First-principles data

Task: estimate the r2SCAN+rVV10 result for Os₃C₄O₄Br₈ (P1̄, #2).
Answer: magnetic moment 0.0 μB/atom

Q: What does r²SCAN give for LuHSe (P6̄m2, #187)?
A: The formation energy is -1.5 eV/atom.

Task: estimate the the RPA on formation and cohesion (on PBEsol's orbitals) result for pentaniobium trisilicide (I4/mcm, #140).
Answer: formation energy by the RPA -0.67 eV per atom
Experimentally, it has a formation enthalpy of -452.2 kJ/mol.

Task: estimate the r²SCAN result for CaIr₄Ga₄ (P4/mmm, #123).
Answer: volume 16 Å³/atom

Task: estimate the r²SCAN result for brownmillerite-type Sr₂CoGaO₅ (remark: the magnetic order is undecided).
Answer: largest atomic moment 2.41 μB, magnetisation 0.00 T, size of the spin polarisation at Fermi level 0.0 % and lead of parallel spins over the best other order -4 meV per magnetic atom

Q: What does r²SCAN give for KCo3Ru4O12 (Im-3)?
A: The formation energy is -1.2 eV/atom.

Q: What does r2SCAN+U+rVV10 give for CsMnVBr6 (P3m1) (remark: the magnetic order is undecided)?
A: The largest atomic moment is 4.51 μB, the magnetisation is 0.00 T and the lead of parallel spins over the best other order is -24 meV per magnetic atom.

Task: estimate the a study of an altermagnet's splitting in HSE06 (with r2SCAN+U+rVV10's k-mesh correction) result for Tl₃FeCl₅ (I422, #97).
Answer: mean altermagnetic splitting in HSE06 0.008 eV

Task: estimate the r²SCAN result for Na₂TiO₃ (C2/c, #15).
Answer: volume 11 Å³/atom

Q: What does GGA-PBE give for Zr2TiAl4Si3 (Amm2)?
A: The magnetic moment is 0.0 μB/atom.

Task: estimate the r²SCAN result for Li₃Co₅O₈ (R3̄m, #166).
Answer: formation energy -1.6 eV/atom

Q: What does r²SCAN give for Np₃Ir₃Ga₈ (Imm2, #44)?
A: The density is 12.17 g/cm³, the energy above competing phases is 12 meV/atom, the cohesive energy is 4.71 eV/atom and the states at Fermi level is 0.44 per eV per atom.

Task: estimate the r²SCAN result for Mg₂NiSi (P6₃/mmc, #194).
Answer: formation energy -0.3 eV/atom

Task: estimate the r²SCAN result for GdLuAu2 (Fm-3m).
Answer: formation energy -0.9 eV/atom

Task: estimate the HSEsol result for SrLu₂ZnO₅ (Immm, #71).
Answer: calculated least direct gap 4.73 eV, density 8.51 g/cm³ and energy above competing phases 102 meV/atom

Task: estimate the r2SCAN+rVV10 result for Mg₂GeSe₄ (I4̄2m, #121).
Answer: formation energy -0.9 eV/atom

Task: estimate the HSE result for elpasolite Cs₂NaBiF₆.
Answer: calculated band gap 6.4 eV

Q: What does r²SCAN give for Cs₃Ba₂SbBr₄ (R3̄m, #166)?
A: The magnetic moment is 0.0 μB/atom.

Task: estimate the r2SCAN+rVV10 result for Cu₅O₂(SeO₃)₂Cl₂ (P1̄, #2).
Answer: formation energy -0.8 eV/atom

Task: estimate the r²SCAN result for NdMnGe (P4/nmm, #129) (remark: 4f moments left out).
Answer: largest atomic moment 3.90 μB, magnetisation 0.00 T, size of the spin polarisation at Fermi level 0.0 % and lead of parallel spins over the best other order -171 meV per magnetic atom
Experiment gives it an ordered moment of 3.17 μB (for Mn, 2 K, neutron powder diffraction).

Q: What does r2SCAN+rVV10 give for BaCu2S2 (I4/mmm)?
A: The density is 5.81 g/cm³, the energy above competing phases is 8 meV/atom and the cohesive energy is 4.46 eV/atom.

Task: estimate the r2SCAN+rVV10 result for Ca₂PbI₆ (P3̄1m, #162).
Answer: formation energy -1.5 eV/atom

Q: What does r2SCAN+rVV10 give for As2Te (P-3m1)?
A: The volume is 26 Å³/atom.

Q: What does GGA-PBE give for NaMoH₅ (P4/nmm, #129)?
A: The calculated band gap is 0.0 eV.